orthorhombic Mo₃TaHf₂ (space group No. 35)
functional: PET-OMAD-S (machine-learned potential)
bulk modulus: 164 GPa

hexagonal Ga₂Cu₄Ti₃ (space group No. 189)
functional: MACE-MPA-0 (machine-learned potential)
formation enthalpy: -0.23 eV/atom

inverse Heusler SnRuMn₂ (space group No. 216)
functional: TM
formation enthalpy: -0.03 eV/atom

tetragonal CeC₂ (space group No. 139)
functional: GGA-PBEsol
lowest optical-branch frequency at the BZ center (negative for an imaginary mode): 336.6 1/cm

α-quartz GeO₂, under biaxial strain of -1.5% in the (0001) plane
functional: r2SCAN+D3(BJ)
volume: 13.0 Å³ per atom
observed: unstrained GeO2 (P3121): volume 13.54 Å³/atom (298 K, diffraction)

rhombohedral Sn₃C (space group No. 166)
functional: PET-OMat-S (machine-learned potential)
formation enthalpy: 0.65 eV/atom

monoclinic Ni₃CoLa₄Ca₂ (space group No. 8), under biaxial strain of +1% in the (001) plane
functional: GGA-PBEsol
near-Fermi-level density of states (DOS, window half-width ≈ 0.2 eV): 0.838 states/eV per atom
ΔE vs. the undeformed cell: 1.285 meV per atom
mean in-plane stress σ∥ (positive = tensile): 0.755 GPa

CaCdO2 (space group R-3m)
functional: PBE0
calculated E_gap: 3.99 eV
observed: Cd0.5Ca0.5O (alloy, Fm-3m): optical gap 2.83 eV

tetragonal CoYSi (space group No. 129)
functional: vdW-DF
remark: doubtful: it includes the strain energy of another functional's geometry
formation enthalpy: -0.64 eV/atom

cubic WNb (space group No. 227)
functional: optPBE-vdW
lowest optical-branch frequency at the BZ center (negative for an imaginary mode): 165.0 1/cm

orthorhombic AlInBP₃ (space group No. 31)
functional: optPBE-vdW
calculated direct band gap: 0.668 eV

rhombohedral AuBa₂As (space group No. 166)
functional: DFT-LDA
remark: doubtful
direction-averaged hole mass mh (harmonic mean): 0.774 m0

tetragonal Hf₃Si₂ (space group No. 127), under biaxial strain of -0.5% in the (001) plane
functional: GGA-PBEsol
near-Fermi-level density of states (DOS, window half-width ≈ 0.2 eV): 0.708 states/eV per atom
ΔE vs. the undeformed cell: 0.574 meV per atom
mean in-plane stress σ∥ (positive = tensile): -1.212 GPa

tetragonal In₄P₂AsSb (space group No. 121)
functional: r²SCAN
formation enthalpy: -0.32 eV/atom

tetragonal PbZnCu₂S₄ (space group No. 121)
functional: r²SCAN
remark: doubtful
directionally averaged lattice thermal conductivity κL at room temperature: 7.075 W/m-K
κL (⊥ c, 300 K): 7.666 W/m-K
κl,avg (300 K, no isotope scattering): 7.132 W/m-K

tetragonal V₃S₂ (space group No. 139)
functional: HSE06+D3(BJ)
lowest optical-branch frequency at the BZ center (negative for an imaginary mode): 118.9 1/cm

orthorhombic Bi₂CdCa₂ (space group No. 36)
functional: GGA-PBEsol
volume: 30.0 Å³ per atom

CaRh2GeP (space group I4mm), on the lattice of BaRh2GeP
functional: GGA-PBEsol
ρλ along the c-axis: 26.78 10⁻¹⁶ Ω m²

rhombohedral CdHgSTe (space group No. 160)
functional: Stillinger-Weber (force field)
lowest optical-branch frequency at the BZ center (negative for an imaginary mode): 34.46 1/cm

BaAl2Te2Se2 (space group Pnc2)
functional: r²SCAN
remark: doubtful
direction-averaged hole mass mh (harmonic mean): 0.648 m0

orthorhombic FeV₂ (space group No. 69)
functional: DFT-LDA
near-Fermi-level density of states (DOS, window half-width ≈ 0.2 eV): 1.014 states/eV per atom
average Fermi velocity: 3.480 10⁵ m/s
spin polarization near EF: 26.85 %
highest spin moment of any atom: 1.285 Bohr magnetons

monoclinic AlHg₂ (space group No. 11)
functional: N12
near-Fermi-level density of states (DOS, window half-width ≈ 0.2 eV): 0.361 states/eV per atom

orthorhombic Nb₄CN₃ (space group No. 42)
functional: HSE
formation enthalpy: -1.04 eV/atom

cubic ZnCuNiSc (space group No. 216)
functional: GGA-PBEsol
single-crystal elastic constant C44: 61.26 GPa
isotropically averaged Drude plasma energy: 5.778 eV
product of resistivity and electron mean free path, averaged over directions: 8.381 10⁻¹⁶ Ω m²
Hill-averaged Poisson ratio: 0.356
longitudinal wave velocity of the polycrystalline aggregate: 5.049 km s⁻¹
transverse elastic wave velocity in the polycrystal: 2.385 km s⁻¹

rhombohedral MoB₃ (space group No. 166)
functional: vdW-DF3-opt2
calculated E_gap: 0.00 eV

monoclinic CuNb (space group No. 10)
functional: AM05
near-Fermi-level density of states (DOS, window half-width ≈ 0.2 eV): 0.871 states/eV per atom

cubic W (space group No. 223), under biaxial strain of +1.2% in the (110) plane
functional: r²SCAN
volume: 16.3 Å³ per atom
observed: unstrained W (Pm-3n): volume 16.42 Å³/atom (diffraction)

trigonal OsCaBaO₆ (space group No. 143)
functional: MS0
me*: 1.38 m0

rhombohedral GaVO₂ (space group No. 166)
functional: GGA-PBEsol
bulk modulus: 100 GPa

trigonal ZnLiRbF₆ (space group No. 149), constrained to the RbLiHgF₆ lattice
functional: HSE03
lowest optical-branch frequency at the BZ center (negative for an imaginary mode): -286.4 1/cm

cubic SnIrHfLi (space group No. 216)
functional: GGA-PBEsol
single-crystal elastic constant C44: 110.0 GPa
Hill-averaged Poisson ratio: 0.279
longitudinal wave velocity of the polycrystalline aggregate: 4.586 km s⁻¹
transverse elastic wave velocity in the polycrystal: 2.540 km s⁻¹
θD^el: 331.8 K

orthorhombic Ag₂PS₃ (space group No. 44)
functional: GGA-PBEsol
density: 4.617 g/cm3
mean nearest-neighbor separation: 2.247 Å
cell length a: 4.127 Å
b-axis lattice constant: 11.01 Å
c: 5.428 Å
avg. NN distance at the P site (4 neighbors): 2.169 Å